crystal; space group; case; method; remark; calculated band gap E_g [eV]; observed
SnS2; -; sheet; rev-vdW-DF2; -; 0.62; -
tetragonal ZnSnO2; P4mm; -; LDA+U; -; 1.38; -
layered lithium cobalt dioxide; -; -; r2SCANh; -; 3.22; -
In2GaAlAs4; Fmm2; -; HSE06@PBE; -; 0.75; -
monoclinic ordered HgS0.1Se0.8Te0.1; Cm; -; HSE; doubtful: the step to a band edge, which was taken from another method's bands, may not hold here; 0.00; -
tetragonal V5CN4; I4/m; -; GGA-PBE; -; 0.00; -
wurtzite aluminium arsenide; -; biaxial ε_∥ = -3%, (0001) plane; PBE0@PBE; -; 2.74; unstrained AlAs (F-43m): band gap 2.15 eV (300 K)
Al5P3As2; I-4m2; -2.25% biaxial strain in the (110) plane, other dimensions held; r²SCAN; -; 1.63; -
LuBa2Cu3O6; P4/mmm; +0.8% uniaxial strain along [001]; PW91; -; 0.00; -
monoclinic Pt3TiSi4; Pm; -; LAK; -; 0.00; -
tetragonal hafnium germanate; P-4m2; -; r²SCAN; -; 1.43; -
rhombohedral SnSi4CGe4; R3m; -; WC; -; 0.00; -
monoclinic ordered Mg0.375Zn0.625S; Pm; biaxial ε_∥ = -1%, (100) plane; revTPSS; -; 2.57; -
monoclinic Sn2CuAg5; Pm; biaxial ε_∥ = +2.4%, (001) plane; r2SCAN+SOC; -; 0.00; -
ZnO; P63/mmc; -; GW (G0W0@PBE); -; 1.76; ZnO (P63mc): band gap 3.37 eV (powder, 10 K, photoluminescence)
ferroelectric lithium metatantalate; R3c; -; SCAN; -; 4.20; band gap 4.8 eV
rhombohedral AgAsO3; R3m; -; GGA-PBE; doubtful: it relaxed to a cell whose proportions differ from the given one's by over 8%; 0.79; -
orthorhombic ordered In0.75Al0.125Ga0.125S; Amm2; biaxial ε_∥ = -1.2%, (010) plane; HSE06@PBE; -; 1.21; -
tetragonal tin(IV) oxide; P4_2/nmc; -; HSE; -; 2.16; SnO2 (rutile, P42/mnm): band gap 3.8 eV (powder, UV-vis-NIR diffuse reflectance)
titanium(IV) oxide(B); -; biaxial ε_∥ = +0.8%, (001) plane; AM05; -; 2.74; TiO2 (TiO2 (B), C2/m): band gap 3.0 eV (n-type)
orthorhombic ordered In0.5Al0.5As0.75P0.25; Amm2; -; r2SCAN+rVV10; -; 1.35; -
CdNiS2; Fd-3m; -; HSE; -; 0.00; -
Ba2LaTaO6; R-3; -; SCAN; -; 4.15; -
rhombohedral BiSb3Se3Te3; R3m; at a pressure of 1.5 GPa; LAK; doubtful: the gap is so narrow that the bands may be crossed or inverted; 0.10; -
tetragonal barium metatitanate; P4mm; -; HSEsol; -; 3.18; band gap 3.2 eV (undoped)
orthorhombic TaTiC2; Pmmn; under uniaxial strain of +1.6% in the [100] direction; GGA-PBEsol; -; 0.00; -
wurtzite AlP; P63mc; -; GW (G0W0@PBEsol); -; 2.76; AlP (zincblende, F-43m): band gap 2.42 eV (300 K, indirect)
alpha-VSr2O4; I4/mmm; -; vdW-DF; doubtful; 0.00; VSr2O4 (I4/mmm): band gap 0.2 eV (film, optical conductivity)
trigonal ordered Ga0.875Al0.125N; P3m1; -; GLLB-SC; -; 3.45; -
monoclinic Al2Ga2N3P; Pm; -; WC; -; 0.31; -
hexagonal silicon(IV) oxide; P6_322; -; PBE0; -; 8.01; SiO2 (phase not stated): band gap 9.0 eV (indirect)
cadmium diiodide; -; 2D form; LDA; -; 2.40; -